Simulation summary

Within DFT (PBE), yttrium nickel borocarbide (YNi₂B₂C) (I4/mmm) (+1% biaxial strain parallel to (001)) is found to have a lattice constant a of 3.580 Å, a unit-cell edge length c of 10.30 Å, a ρ of 6.037 g cm⁻³, a mean nearest-neighbour distance of 1.866 Å, a minimum first-shell coordination distance d_min of Y of 2.531 Å and a maximum first-shell bond length around yttrium of 2.531 Å. Experiment gives unstrained YNi2B2C (I4/mmm) a = 3.52 Å (approximate).
Within DFT (PBEsol), indium aluminum nitride (In₂AlN₃) (Cmc2₁) (-1% uniaxial deformation along [010]) is found to have a lattice constant a of 10.22 Å, a unit-cell edge length b of 5.802 Å, a unit-cell edge length c of 5.459 Å, a ρ of 6.128 g cm⁻³, a mean nearest-neighbour distance of 1.980 Å and a minimum first-shell coordination distance d_min of In of 2.147 Å.
GeSc₂Se₂Te₂ (Imm2) (-2.4% uniaxial deformation along [001]) was studied in DFT (PBE), where its lattice constant a equals 5.715 Å, its unit-cell edge length b equals 5.803 Å, its unit-cell edge length c equals 11.08 Å, its ρ equals 5.203 g cm⁻³, its mean nearest-neighbour distance equals 2.703 Å and its minimum first-shell coordination distance d_min of Se equals 2.595 Å.
Within DFT (PBE), potassium lithium tantalum oxide (KLiTa₂O₆) (R3) (at 1.5 GPa) (remark: doubtful) is found to have a lattice constant a of 5.601 Å, a unit-cell edge length c of 14.00 Å, a ρ of 6.600 g cm⁻³, a minimum first-shell coordination distance d_min of O of 1.901 Å, a maximum first-shell bond length around oxygen of 2.112 Å and a volume change of -1.026 %.
Within DFT (PBEsol), gallium aluminum nitride (GaAl₆N₇) (R3m) is found to have a lattice constant a of 3.108 Å, a unit-cell edge length c of 53.28 Å, a ρ of 3.685 g cm⁻³, a mean nearest-neighbour distance of 1.897 Å, a minimum first-shell coordination distance d_min of Ga of 1.923 Å and a maximum first-shell bond length around gallium of 1.954 Å.
Within DFT (PBEsol), beta-brass (CuZn) is found to have a lattice constant a of 2.903 Å, a ρ of 8.747 g cm⁻³ and a mean nearest-neighbour distance of 2.514 Å. As measured, it has a = 2.95 Å (β' (β-brass), CsCl type, 298 K) and a density of 8.32 g/cm³ (zhanghengite, calculated from X-ray cell).
ordered Hf₀.₅Zr₀.₅N (P4mm) was studied in DFT (PBEsol), where its lattice constant a equals 3.192 Å, its unit-cell edge length c equals 13.62 Å, its ρ equals 10.69 g cm⁻³, its mean nearest-neighbour distance equals 2.247 Å, its minimum first-shell coordination distance d_min of Zr equals 2.257 Å and its maximum first-shell bond length around zirconium equals 2.309 Å.
Ru2IrNi (Pmm2) (+1.5% uniaxial strain along [100]) was studied in DFT (PBEsol), where its lattice constant a equals 2.724 Å, its unit-cell edge length b equals 4.178 Å, its unit-cell edge length c equals 4.561 Å, its ρ equals 14.49 g cm⁻³, its mean nearest-neighbour distance equals 2.569 Å and its minimum first-shell coordination distance d_min of Ir equals 2.557 Å.
Within DFT (PBE), ZnNiPCl (I4̄m2) (at 6 GPa) is found to have a lattice constant a of 4.540 Å, a unit-cell edge length c of 12.41 Å, a ρ of 4.947 g cm⁻³, a mean nearest-neighbour distance of 2.313 Å, a minimum first-shell coordination distance d_min of Zn of 2.293 Å and a maximum first-shell bond length around zinc of 2.697 Å.
Within DFT (PBEsol), cesium lithium iron bromide (Cs₄LiFeBr₈) (P4/mmm) (+4.5% biaxial strain parallel to (001)) is found to have a lattice constant a of 8.331 Å, a unit-cell edge length c of 9.053 Å, a ρ of 3.260 g cm⁻³, a mean nearest-neighbour distance of 2.804 Å, a minimum first-shell coordination distance d_min of Fe of 2.341 Å and a maximum first-shell bond length around iron of 2.341 Å.
Within r2SCAN meta-GGA, Mo3Sb2 (R-3m) (at 6 GPa) is found to have a lattice constant a of 5.709 Å, a unit-cell edge length c of 19.98 Å, a ρ of 9.387 g cm⁻³, a mean nearest-neighbour distance of 2.730 Å, a minimum first-shell coordination distance d_min of Mo of 2.675 Å and a maximum first-shell bond length around molybdenum of 2.989 Å.
Sn₃Si₃C₄Ge₂ (P3m1) was studied in rev-vdW-DF2, where its lattice constant a equals 3.179 Å, its unit-cell edge length c equals 22.69 Å, its ρ equals 5.298 g cm⁻³ and its mean nearest-neighbour distance equals 2.100 Å.
Within r2SCAN meta-GGA, Cd₃ZnSe₂Te₂ (Cm) (-3% uniaxial deformation along [001]) is found to have a lattice constant a of 14.72 Å, a unit-cell edge length b of 4.460 Å, a unit-cell edge length c of 7.422 Å, a ρ of 5.667 g cm⁻³, a mean nearest-neighbour distance of 2.606 Å and a minimum first-shell coordination distance d_min of Cd of 2.653 Å.
Within DFT (PBEsol), strontium gallium nitride (Sr₆GaN₅) (P6₃/mcm) (+3% biaxial strain parallel to (0001)) is found to have a lattice constant a of 6.829 Å, a unit-cell edge length c of 12.75 Å, a ρ of 4.293 g cm⁻³, a mean nearest-neighbour distance of 2.370 Å, a minimum first-shell coordination distance d_min of Sr of 2.598 Å and a maximum first-shell bond length around strontium of 2.653 Å. Measurements on unstrained Sr6GaN5 (P63/mcm) find a = 6.667, c = 13 Å (173 K, diffraction).
chromium niobium sulfide (CrNbS₄) (Cmmm) (-1% uniaxial deformation along [001]) was studied in DFT (PBEsol), where its lattice constant a equals 8.052 Å, its unit-cell edge length b equals 8.167 Å, its unit-cell edge length c equals 3.323 Å, its ρ equals 4.151 g cm⁻³, its mean nearest-neighbour distance equals 2.323 Å and its minimum first-shell coordination distance d_min of Cr equals 2.280 Å.
ordered WSe₀.₂₅S₁.₇₅ (Cm) (-3% biaxial strain parallel to (100)) was studied in r2SCAN+D3(BJ), where its lattice constant a equals 25.86 Å, its unit-cell edge length b equals 3.088 Å, its unit-cell edge length c equals 5.346 Å, its ρ equals 8.257 g cm⁻³, its mean nearest-neighbour distance equals 2.396 Å and its minimum first-shell coordination distance d_min of Se equals 2.507 Å.